First-principles data

Calculations on Al3PAsSb (Cm, monoclinic) (at 0.5 GPa) with HSE06 yield a volume of 24 Å³ per atom.
With r2SCAN+SOC, we obtain for ordered Mg0.5Zn1.5Ag (P6/mmm, hexagonal) a volume of 17 Å³ per atom.
With HSE06, we obtain for La3SbBiAs (C2/c, monoclinic) a volume of 34 Å³ per atom.
In the lab, unstrained PdSn2 (I41/acd) shows a volume of 21.37 Å³/atom (diffraction). Calculations on the Pd-Sn compound PdSn2 (Fm-3m, cubic) (-3% uniaxial strain along [001]) with r²SCAN yield a volume of 23 Å³ per atom.
Calculations on Si2SSe3 (Cm) with vdW-DF2 yield a volume of 30 Å³ per atom.
With PBEsol, we obtain for ordered HfIn0.5Ga0.5 (Amm2, orthorhombic) a volume of 20 Å³ per atom.
Experimentally, ZrN (Fm-3m) has a volume of 11.99 Å³/atom (diffraction). With LDA, we obtain for ZrN (zirconium nitride) (P-62m, hexagonal) a volume of 13 Å³ per atom.
Calculations on TeOCl2 (Pca21, orthorhombic) with rVV10 yield a volume of 23 Å³ per atom.